DFT results

KScTi2O6 (space group I-42m) by PBEsol -> enthalpy of formation -2.99 eV per atom
Sn2GaNbO6 (space group P4/mmm) by SevenNet-l3i5 (machine-learned potential) (remark: without LO-TO splitting) -> highest Γ-point phonon frequency 707 cm⁻¹
Lu2ScAlO6 (space group P4/mmm) by PBEsol -> enthalpy of formation -3.12 eV per atom
WSSe (space group R3m), +0.75% isotropic strain within the (0001) plane by PBE+D3(BJ) (remark: without LO-TO splitting) -> highest Γ-point phonon frequency 414 cm⁻¹ [lab value: WSSe (Janus 2H-type monolayer, P3m1): highest zone-centre phonon 420 cm⁻¹ (monolayer, 298 K, Raman)]
tetragonal BaTiO3, uniaxial [001] strain of -3% by PBE -> average transverse strain 0.660 %
Ga3Al2Sb3Bi2 (space group R3m), +1% biaxial strain in the (0001) plane by PBEsol -> mean atomic volume 30.4 Å3/atom
In2GaAl3Sb6 (space group P3m1) by PET-OMat-S (machine-learned potential) -> min. optical phonon freq. at Γ (imag. as negative) 24.18 cm⁻¹
Sr2ZrSnO6 (space group I4/m) by revTPSS (remark: doubtful: it includes the strain energy of another functional's geometry) -> enthalpy of formation -2.86 eV per atom
bcc Fe (space group Im-3m) by LDA -> average DOS within approximately ±0.2 eV of the Fermi level 0.993 states/eV per atom, ⟨v_F⟩ 4.077 10⁵ m/s, spin polarization P close to the Fermi level 42.26 %, maximum atom-resolved spin moment 2.110 μ_B, arithmetic mean of the Voigt and Reuss shear moduli 117.8 GPa, VRH Young's modulus 306.7 GPa [lab value: ordered moment 2.2 μB (bcc, for Fe, 0 K, neutron diffraction), shear modulus 82 GPa (α bcc), Young's modulus 197 GPa (298 K)]
SiS2 (space group P6_3/mmc) by r2SCAN -> average DOS within approximately ±0.2 eV of the Fermi level 0.089 states/eV per atom
W3HfS4Se4 (space group P-6m2) by GFN1-xTB (tight binding) (remark: without LO-TO splitting) -> highest Γ-point phonon frequency 414 cm⁻¹
ordered Mg0.75Cd0.25O (space group Pm-3m), -1% isotropic strain within the (111) plane by r2SCAN -> mean atomic volume 10.4 Å3/atom